Calculated properties

Within r2SCAN+U and HSE06, perovskite rubidium manganese fluoride is found to have a static dielectric constant of 7.9. In experiments on it, the static permittivity is 7.1 (single crystal, infrared reflectivity at room temperature).

tin dioxide (SnO2) (space group Pbcn) (at 300 K) was studied in r2SCAN meta-GGA, where its cutoff frequency for 50% of the phonon heat transport in 100 nm grains equals 104 cm-1 and its cutoff frequency for 90% of the phonon heat transport in 100 nm grains equals 237 cm-1.

Holes in GaAgP2S6 (space group C2) was studied in r2SCAN + SOC, where its Seebeck coefficient S at T = 900 K and doping concentration 1e+18 cm⁻³ equals 743 μV K⁻¹, its Seebeck coefficient S at T = 900 K and doping concentration 1e+19 cm⁻³ equals 552 μV K⁻¹, its Seebeck coefficient S at T = 900 K and doping concentration 1e+20 cm⁻³ equals 355 μV K⁻¹ and its Seebeck coefficient S at T = 900 K and doping concentration 1e+21 cm⁻³ equals 167 μV K⁻¹.

calcite-type sodium nitrate was studied in r2SCAN meta-GGA, where its heat of formation equals -1.00 eV/atom. Experimentally, it has a formation enthalpy of -468.2 kJ/mol (hexagonal, 298 K).

Within r2SCAN meta-GGA, CaBr2·6H2O (space group P321) is found to have a NLO coefficient d_powder of 0.16 pm/V, a d_max for E(2ω) ∥ E(ω) of 0.23 pm/V and a nonlinear optical Miller delta δ_M of 0.041 pm/V.

Within r2SCAN meta-GGA, KBS4O12Cl4 (space group Cc) is found to have a wavenumber of the most intense Raman band of 392 cm-1, a % of total integrated Raman intensity in the dominant peak of 9, a Raman scattering efficiency S of the strongest mode of 29 ×10⁻⁹ per cm per sr, a total Raman efficiency S_tot of 310 ×10⁻⁹ per cm per sr and a mean optical dielectric constant of 2.19.

Mg5TeSe4 (space group P3m1) (at 300 K) was studied in r2SCAN+rVV10, where its κ_L,a equals 12 W/mK, its lattice thermal conductivity along the b axis equals 12 W/mK and its c-axis phonon thermal conductivity k_ph equals 5.4 W/mK.

Within PBEsol + SOC, Ir7Sc4Si6 (space group Im-3m) is found to have a ħω_ph at 50% of cumulative ρ(77 K) of 16 meV.